Task: estimate the r2SCAN+rVV10 result for PbLa₂O₂ in #139.
Answer: shear modulus μ 33 GPa and Young's modulus 83 GPa

Task: estimate the HSE06+D3 result for zirconium diselenide in #164.
Answer: magnetic moment 0.00 Bohr magnetons per atom

Task: estimate the DFT-r2SCAN result for tetragonal double perovskite Sr₂GaSbO₆.
Answer: formation energy from the elements -2.47 eV/atom

Task: estimate the r2SCANh result for wurtsalt ZnZrN2 in P3m1.
Answer: formation energy from the elements -1.15 eV/atom

Task: estimate the DFT-HSE06 result for CuMg2AlSe4 in I-4.
Answer: magnetic moment 0.00 Bohr magnetons per atom

Task: estimate the r2SCAN+U result for pseudolyonsite (copper(II) orthovanadate).
Answer: mean free path at which the normalized cumulative κ_ph reaches 0.5 at 300 K in r²SCAN+U BTE calculations 50.2 nm and r2SCAN+U BTE 4ph share of heat-carrying phonon scattering at T = 300 K 10.6 %

Task: estimate the Meep, on r2SCAN result for AuCu3-type UIr₃.
Answer: WGP extinction ratio at 193 nm 21.7 dB and transmission of the wire grid at 193 nm 45 %

Task: estimate the DFT-r2SCAN result for ScTi₂O₅ in #15.
Answer: luminous transmittance in daylight (10 nm film) 91 %, negative of the ratio of the real to the imaginary part of the permittivity at 633 nm 0.00, reflectance (633 nm) 10 %, reflectivity difference ΔR between polarisations at λ = 633 nm 6 points, ⟨ε_2^inter⟩ (λ = 800–2500 nm) 7.4 and volume-normalized absorption cross-section of a small spherical particle in water, averaged over λ = 700–1350 nm 13.0 μm² per μm³

Task: estimate the r2SCAN+U result for NdCu₃Fe₄O₁₂ in #204.
Answer: V/N 10.2 Å3/atom
In the lab, it shows a volume of 10.06 Å³/atom (100 K, diffraction).

Q: What does DFT-r2SCAN give for TlSbTeO₆ in #74 (spin-unpolarized)?
A: The V/N is 14.6 Å3/atom.

Q: What does r2SCAN+DMFT at 600 K with a fixed double counting, paramagnetic, with an assumed rate for phonons give for FeCo₅Al₄ in #166 (double counting: fixed, bands: r2scan, kelvin: 600)?
A: The electrical resistivity at 600 K from dynamical mean-field theory is 224 μΩ·cm and the S(600 K) from paramagnetic DMFT is -28 μV K⁻¹.

Task: estimate the DFT-HSE06 result for Cu₂ZnSiTe₂Se₂ in #1.
Answer: magnetic moment 0.00 Bohr magnetons per atom